crystal, space group, case, method, remark, result, experimental value
tetragonal CSe2, "P4_2/mnm, no. 136", -, HSE06+D3, -, theoretical min. direct gap 3.279 eV, -
trigonal AgGaP2Se6, "P-31c, no. 163", "(0001) biaxial strain, ε = +0.5%", r2SCANh, -, theoretical min. direct gap 1.563 eV, "unstrained AgGaP2Se6 (α, orthorhombic, Pbca): band gap = 2.6 eV"
orthorhombic Ca2AlNS2, "Cmc2_1, no. 36", -, evGW0@PBEsol, -, theoretical min. direct gap 4.724 eV, -
C4H7BrINTe2, Cc, -, PBEsol+D3(BJ), -, theoretical min. direct gap 1.851 eV, -
tetragonal In2SnF4, "I4/mmm, no. 139", keeping the In2PbF4 lattice, hybrid DFT (HSE06), -, theoretical min. direct gap 2.839 eV; median of the energy distribution of optical transitions 4.723 eV, -
rhombohedral ordered Cd0.25Zn0.75O, "R-3m, no. 166", "(0001) biaxial strain, ε = -1%", hybrid DFT (HSE06), -, theoretical min. direct gap 1.960 eV; median of the energy distribution of optical transitions 9.185 eV, "Cd0.25Zn0.75O (alloy, P63mc): band gap = 2.46 eV (film, near-band-edge luminescence)"
orthorhombic ScInO3, "Pmn2_1, no. 31", -, evGW@r2SCAN, -, theoretical min. direct gap 4.288 eV, -
In6S7, P21/m, +0.8% uniaxial strain along [010], hybrid DFT (HSE06), -, theoretical min. direct gap 0.824 eV, "unstrained In6S7 (P21/m): band gap = 0.64 eV (single crystal, electrical conductivity and Hall coefficient against temperature)"
orthorhombic SrZn2O3, "Immm, no. 71", -, vdW-DF-cx, -, theoretical min. direct gap 1.959 eV, -
monoclinic GeCl3F3Si, "C2/m, no. 12", -, r2SCAN+rVV10, -, theoretical min. direct gap 5.383 eV, -
cubic NaSrTiNbO6, "F-43m, no. 216", -, PBEsol+U, -, theoretical min. direct gap 1.903 eV, -
CdTiN2, I-42d, -, DD-RSH-CAM, -, theoretical min. direct gap 3.935 eV, -
Br, C2/m, -, HISS, -, theoretical min. direct gap 2.003 eV, -
cinnabar-type CdTe, -, sheared by +2.4% between the [11-20] and [0001] axes, hybrid DFT (HSE06), doubtful, theoretical min. direct gap 0.916 eV; median of the energy distribution of optical transitions 4.067 eV, unstrained CdTe (F-43m): band gap = 1.47 eV (300 K)
LaCrO4, I41/a, spins alternating (001) planes, hybrid DFT (HSE06), -, theoretical min. direct gap 2.436 eV; maximum local spin moment 0.989 μB, -
orthorhombic SnO, "Pmn2_1, no. 31", "(100) biaxial strain, ε = -1.5%", HSE06+D3(BJ), -, theoretical min. direct gap 2.438 eV; m_h* (harmonic average over directions) 0.700 m_0, unstrained SnO (P4/nmm): smallest direct gap = 2.27 eV
cubic Li6PO5F, "F-43m, no. 216", -, hybrid DFT (HSE06), -, theoretical min. direct gap 7.278 eV; median of the energy distribution of optical transitions 14.05 eV, -
hexagonal Bi2Ge3O9, "P6_3/m, no. 176", "(0001) plane strained biaxially by +1.5%, remaining dimensions unchanged", hybrid DFT (HSE06), -, theoretical min. direct gap 4.547 eV, -
trigonal Ba3SSe2, "P-3m1, no. 164", "(11-20) biaxial strain, ε = +1%", GLLB-SC, -, theoretical min. direct gap 4.278 eV, -
hexagonal RbYO2, "P6_3/mmc, no. 194", under an applied pressure of 10 GPa, TASK, -, theoretical min. direct gap 5.705 eV, -
monoclinic Ag2VPO6, "C2/m, no. 12", "(100) plane strained biaxially by +2%, remaining dimensions unchanged", HLE17, -, theoretical min. direct gap 2.076 eV, -
monoclinic Rb2HfCl4Br2, "C2/m, no. 12", -, DFT-LDA, -, theoretical min. direct gap 3.539 eV, -
tetragonal BeGa2Te4, "I-4, no. 82", "(001) biaxial strain, ε = +2%", hybrid DFT (HSE06), -, theoretical min. direct gap 1.798 eV; E_strained − E_unstrained 4.479 meV atom⁻¹; average in-plane stress (tensile positive) 1.247 GPa, -
monoclinic Na3TaF8, "C2/c, no. 15", "(100) biaxial strain, ε = -2%", hybrid DFT (HSE06), -, theoretical min. direct gap 7.204 eV, -